Computed values

DFT-HSE06 predicts that Sr2PbO4-type Cd2SnO4 has a formation energy of -1.4 eV per atom.
PBE0 predicts that Cu2MgSiS4 [Pmn21, No. 31] (structure relaxed at the r²SCAN level) has a computed minimum direct energy gap of 3.77 eV. In experiments on Cu2MgSiS4 (Pmn21), the band gap is 3.2 eV (powder, UV/Vis/NIR diffuse reflectance).
r2SCANh predicts that cubic BAs has a shear modulus of a randomly oriented polycrystal of 141 GPa, an E_iso of 319 GPa, an effective isotropic Poisson ratio of 0.133, an elastic constant C11 of 297 GPa, an elastic constant C12 of 68.7 GPa and an elastic constant C13 of 68.7 GPa. As measured, it has a shear modulus of 128 GPa (cubic), a Young's modulus of 388 GPa (cubic, single crystal), a Poisson's ratio of 0.22 (cubic), a C11 of 285 GPa (zinc blende, single crystal, surface acoustic waves and picosecond ultrasonics) and a C12 of 76 GPa (single crystal, 295 K, picosecond interferometry).
AM05 predicts that KEuGeS4 [P21] (remark: the same as without the splitting, since it is a metal in AM05) has an ω_max(Γ) with LO-TO splitting of 399 cm^-1.
DFT-PBE gives CeNi2Al3 [P6/mmm, No. 191] a P-wave velocity of 6.01 km s⁻¹, a shear wave velocity of 3.53 km s⁻¹ and a θ_D of 459 K.
DFT-r2SCAN gives Mg7Si4O14(OH)2 [C2] a cohesive energy of 5.63 eV per atom.
DFT (LDA) gives CsCl-type TiFe a bulk modulus B of 227 GPa.
optB86b-vdW predicts that perovskite LaInO3 has a formation energy of -2.7 eV per atom.
r2SCAN+rVV10 gives delafossite CuGaO2 an ω_max(Γ) with LO-TO splitting of 764 cm^-1.
LAK gives scheelite-type CaMoO4 a computed energy band gap of 3.9 eV. Experiment gives it a band gap of 3.87 eV (powder, optical band gap).
r2SCANh predicts that Cr5Si3 [I4/mcm, No. 140] has a lattice parameter along the a axis of 9.362 Å and a lattice constant c of 4.698 Å. When it is measured, a = 9.188, c = 4.65 Å (T1 tetragonal).
BLYP gives perovskite BaZrS3 (remark: of the electrons alone, at long wavelengths) a refractive index n of 2.99 and a linear birefringence of 0.0298.